Computed values

According to DFT (PBEsol), ordered HgS0.2Se0.8 (space group I-4, no. 82) has a volume of 28.1 Å³/atom. At the r2SCAN meta-GGA level, Au1 Cu1 In2 (space group P4/mmm, no. 123) (under 10 GPa pressure) shows a volume of 17.2 Å³/atom. According to PET-OMAD-S+D3(BJ) (machine-learned potential), AlInSbBi (space group Pmm2) (-2.4% biaxial strain in the (010) plane) has a volume of 31.1 Å³/atom. According to DFT (PBEsol), Mg3 N6 Nb1 Ta2 (space group C2/m, no. 12) has a volume of 10.3 Å³/atom. According to r2SCAN+D3(BJ), Hf1 N2 Zn1 (space group I-42d, no. 122) (ε_biax = +0.8% in the (001) plane) has a volume of 13.4 Å³/atom. At the HSE06 hybrid DFT level, Pt8NiPd (space group P4/m) (+0.8% biaxial strain in the (001) plane) (remark: doubtful) shows a volume of 15.0 Å³/atom. At the HSE06 hybrid DFT level, Cs2 H5 K1 O1 Zr1 (space group I4mm, no. 107) shows a volume of 20.9 Å³/atom. According to r2SCAN meta-GGA, orthorhombic CsPbBr3 (space group Pnma) (+0.8% uniaxial strain along [010]) has a volume of 38.6 Å³/atom. Measurements on unstrained CsPbBr3 (Pnma) find a volume of 39.66 Å³/atom (293 K, diffraction). At the r2SCAN meta-GGA level, ordered Sc0.25Al0.75N (space group R3m, no. 160) (ε_biax = -0.75% in the (0001) plane) shows a volume of 11.3 Å³/atom. According to r2SCAN+SOC, Bi1 Sb1 Sc2 (space group P63/mmc, no. 194) (under 4 GPa pressure) has a volume of 25.1 Å³/atom. According to HSE06 hybrid DFT, In1 V2 (space group I4/mmm, no. 139) (ε_biax = -1% in the (001) plane) has a volume of 15.5 Å³/atom. At the DFT (PBEsol) level, Au2 Pt3 Rh3 Zn4 (space group I4/mmm, no. 139) shows a volume of 14.2 Å³/atom.